* O12 Pb2 Sn1 Sr2 Ti2 Zr1 (#107), biaxial ε$_{∥}$ = -3%, (110) plane: DFT (PBEsol) E$_{strain}$ 23.70 meV atom⁻¹, ⟨σ$_{∥}$⟩ (tension positive) -10.30 GPa
* B1 LiH: DFT (PBE) (remark: without LO-TO splitting) top zone-centre optical mode 590 cm^-1 [experiment: highest zone-centre phonon 590.4 cm⁻¹ (zone-centre TO phonon)]